Simulation summary

- GdTlSeTe in No. 160: PBE density 7.153 g/cm³, mean distance to the nearest neighbour 3.097 Å, lattice constant a 4.368 Å, lattice constant c 23.95 Å, mean distance from the Gd site to its 6 nearest neighbours 3.028 Å
- Ga2SbBi in No. 99: PBE+D3(BJ) density 7.843 g/cm³, mean distance to the nearest neighbour 2.872 Å, lattice constant a 4.606 Å, lattice constant c 4.693 Å, mean distance from the Ga site to its 12 nearest neighbours 3.296 Å
- Fe2PtNi in No. 139: PBEsol density 12.52 g/cm³, mean distance to the nearest neighbour 2.568 Å, lattice constant a 3.632 Å, lattice constant c 7.350 Å, mean distance from the Ni site to its 12 nearest neighbours 2.579 Å
- ordered In0.5Ga0.5S in No. 123: PBE density 4.945 g/cm³, mean distance to the nearest neighbour 2.742 Å, lattice constant a 3.902 Å, lattice constant c 5.484 Å, mean distance from the S site to its 6 nearest neighbours 2.753 Å
- LiScHf2O6 in No. 25: PBEsol density 6.198 g/cm³, mean distance to the nearest neighbour 1.996 Å, lattice constant a 3.502 Å, lattice constant b 7.865 Å, lattice constant c 4.911 Å, mean distance from the Sc site to its 8 nearest neighbours 2.308 Å
- MgAg2SiTe4 in No. 40: PBEsol density 5.290 g/cm³, mean distance to the nearest neighbour 2.633 Å, lattice constant a 9.384 Å, lattice constant b 8.759 Å, lattice constant c 11.89 Å
- barium hexafluorostannate in No. 10: r2SCAN density 4.753 g/cm³, mean distance to the nearest neighbour 2.152 Å, lattice constant a 4.583 Å, lattice constant b 3.733 Å, lattice constant c 7.558 Å, β of the conventional cell 90.01 °
- 3R-tantalum(IV) sulfide: PBE+D3(BJ) density 7.246 g/cm³, mean distance to the nearest neighbour 2.468 Å, lattice constant a 3.301 Å, lattice constant c 17.86 Å, mean distance from the Ta site to its 6 nearest neighbours 2.469 Å [observed: a = 3.32, c = 17.94 Å (3-layer polytype, powder X-ray diffraction); TaS2 (hexagonal, P63/mmc): density = 6.86 g/cm³]